Calculated properties

We ran r2SCAN meta-GGA on CoNiGeSi3 in R3m and found that its density of states within about 0.2 eV of the Fermi level is 0.190 states/eV per atom, its shear modulus (Hill average) is 72.36 GPa, its Young's modulus (Hill average) is 188.8 GPa, its elastic constant C11 is 276.7 GPa, its elastic constant C12 is 114.1 GPa and its elastic constant C13 is 99.01 GPa.
We ran OFR2 on AgSnBi in F-43m (remark: doubtful: the k-mesh, or the interpolation on it, may be too coarse) and found that its density of states within about 0.4 eV of the Fermi level is 0.490 states/eV per atom.
We ran GGA-PBEsol on cubic Nb3Sn ((001) in-plane biaxial strain of +3%) and found that its volume is 18.8 Å³/atom. In the lab, unstrained Nb3Sn (Pm-3n) shows a volume of 18.33 Å³/atom (diffraction).
When Zr2Mn in I4/mmm is calculated with OFR2, the density of states within about 0.2 eV of the Fermi level is 1.204 states/eV per atom and the mean Fermi velocity is 2.681 10⁵ m/s.